Calculated properties

1. HfTi5C4 [C2/m], (11-2) surface: DFT-PBEsol specific surface energy 2.0 J/m^2
2. K4As2Se5 [Cm]: DFT (r2SCAN) ρ_calc 2.95 g/cm^3, signed distance to the hull of all other phases (positive above) 115 meV atom⁻¹, cohesive energy of the solid 2.83 eV/atom
3. Zn16Be16Te31Se [Imm2], (100) surface: DFT (r2SCAN) specific surface energy 0.5 J/m^2
4. tetragonal Ir1 Nb5 Ta2 [#139]: DFT (r2SCAN) cell volume per atom 17 A^3/atom
5. monoclinic Ca1 Mg1 O6 Sr1 W1 [#7]: DFT (r2SCAN) modulus of rigidity (G) 83 GPa, elastic modulus 208 GPa
6. Sc4CNS2 [P2/m]: r2SCAN+rVV10 ρ_calc 3.83 g/cm^3, signed distance to the hull of all other phases (positive above) 22 meV atom⁻¹, cohesive energy of the solid 6.34 eV/atom, DOS at E_F 0.24 per eV per atom
7. monoclinic Ge1 In2 Na2 Se6 [#9]: the study of doping limits (r2SCAN, against HSE06's band edges) n-type doping limit below the CBM 0.23 eV
8. monoclinic O2 Zr5 [#15]: DFT (r2SCAN) degree of elongation of the equilibrium particle shape 1.06, particle flatness (Wulff model) 1.03, surface area fraction of the dominant form on the equilibrium crystal shape 23 %, weighted surface energy γ̄ (Wulff shape) 1.816 J/m^2, nanoparticle formation energy (size 5 nm) -1.468 eV/atom, sphericity Ψ of the equilibrium particle shape 0.95
9. rhombohedral In1 N1 Zr2 [#166], neutral V_N center, N-rich limit: DFT (r2SCAN) defect formation enthalpy ΔH_f 4.3 eV
10. orthorhombic Pr2 Pt3 (111) surface [#64]: DFT (r2SCAN) specific surface energy 1.2 J/m^2
11. rhombohedral As2 O8 Sr3 [#166]: the study of doping limits (r2SCAN, against HSE06's band edges) n-type doping limit below the CBM 1.47 eV, p-type Fermi level limit above E_v 1.58 eV
12. Mg4CdS5 [R3m], (11-20) surface: DFT (r2SCAN) VBM depth below vacuum 6.3 eV
13. hexagonal Au6 Ga4 La1 [#187]: DFT (r2SCAN) ρ_calc 12.92 g/cm^3, signed distance to the hull of all other phases (positive above) 9 meV atom⁻¹, cohesive energy of the solid 3.69 eV/atom, DOS at E_F 0.35 per eV per atom
14. orthorhombic Br3 Ca1 In1 [#63]: r2SCAN+rVV10 calculated energy gap 3.3 eV
15. CuIn3P2Te2 [P-4m2]: hybrid DFT (HSE06) calculated min. direct gap 0.81 eV, calculated band-gap energy (incl. SOC) 0.63 eV
16. monoclinic As1 Ge1 P1 Zn1 [#9]: r2SCAN+rVV10 modulus of rigidity (G) 50 GPa, elastic modulus 123 GPa
17. tetragonal Co4 Pd3 [#139]: DFT (r2SCAN) cell volume per atom 13 A^3/atom
18. tetragonal Ba1 Mo1 O3 [#123]: r2SCAN+U formation energy -2.6 eV/atom; vs experiment: Ba1 Mo1 O3 (cubic perovskite, Pm-3m): formation enthalpy -1228 kJ/mol (powder, 298.15 K, oxygen bomb calorimetry)
19. BaNbS3 [P63/mmc], (11-20) surface: DFT-PBEsol specific surface energy 0.3 J/m^2
20. cubic Al1 Fe2 V1 (210) surface [#225], nonmagnetic calculation: DFT-PBEsol electron work function 4.3 eV
21. ScMoO3 [R-3], (01-12) surface: r2SCAN+U H adsorption energy at an anion site 0.05 eV
22. orthorhombic S1 Se2 Sm2 [#63]: r2SCAN+rVV10 formation energy -2.3 eV/atom
23. orthorhombic Ti1 V3 [#65]: DFT (r2SCAN) cell volume per atom 14 A^3/atom
24. Bi2Pt2O7 pyrochlore: DFT (r2SCAN) minimum anti-site pair energy 2.27 eV
25. Sc3Ni2Ir [P-3m1], (01-11) surface: r2SCAN+rVV10 specific surface energy 1.9 J/m^2
26. tetradymite-type Sb2Te2Se [R-3m]: hybrid DFT (HSE06) (remark: without spin-orbit coupling) calculated energy gap 0.4 eV; vs experiment: band gap 0.34 eV (296 K, optical transmission)
27. hexagonal close-packed Y (10-12) surface: DFT (r2SCAN) specific surface energy 1.1 J/m^2
28. monoclinic Cl1 Mg1 O2 Sb1 [#11]: r2SCAN+rVV10 ρ_calc 4.43 g/cm^3, signed distance to the hull of all other phases (positive above) 12 meV atom⁻¹, cohesive energy of the solid 4.34 eV/atom
29. monoclinic Bi1 Sb1 Te3 [#10]: rev-vdW-DF2 cell volume per atom 34 A^3/atom
30. monoclinic Pt1 Si2 Zr2 [#12]: DFT (r2SCAN) cell volume per atom 17 A^3/atom
31. Mg2ZnS3 [Cc], neutral Zn vacancy, Zn-rich: DFT (r2SCAN) defect formation enthalpy ΔH_f 5.0 eV
32. La18Ni12O41 [Cm]: DFT (r2SCAN) maximum local magnetic moment 1.50 Bohr magnetons, saturation magnetisation μ_0M_s 0.00 T, energy by which FM order is favored over the best competing order -52 meV per magnetic atom